Simulation summary

compound & symmetry & case & expt. & theory & volume [Å^3/atom] \\
\hline
CdZn4S4Se & R3m, No. 160 & - & - & PET-OMAD-S (machine-learned potential) & 20.8 \\
Nb3Co2Cu & P-3m1, No. 164 & +2% [11-20] uniaxial strain & - & hybrid DFT (HSE06) & 14.2 \\
wurtz-stannite Ag2CdSiS4 & - & - & - & PBEsol+D3(BJ) & 20.7 \\
Au3Sn6BiSb2 & C2/m, No. 12 & +1.5% [001] uniaxial strain & - & DFT-PBEsol & 25.5 \\
Y2PdAg & P4/mmm, No. 123 & - & - & BEEF-vdW & 23.3 \\
germanium dioxide & Pa-3, No. 205 & - & GeO2 (P42/mnm): volume 9.23 Å³/atom (diffraction) & SevenNet-l3i5 (machine-learned potential) & 9.0 \\
Sc2NiAg & Fm-3m & - & - & PET-OMat-S (machine-learned potential) & 18.1 \\
GeSi3 & Pmma, No. 51 & - & - & GFN1-xTB (tight binding) & 22.5 \\
Hf2CP & P63/mmc & - & - & DFT-PBEsol & 14.8 \\
Ga4Sb3As & P3m1, No. 156 & - & - & PET-OMAD-S (machine-learned potential) & 27.0 \\
alpha-NaFeO2-type SrHfN2 & - & +1% (0001) biaxial strain & - & SCAN & 14.3 \\
RbBa2TaO5 & Immm, No. 71 & - & - & SevenNet-l3i5 (machine-learned potential) & 18.5 \\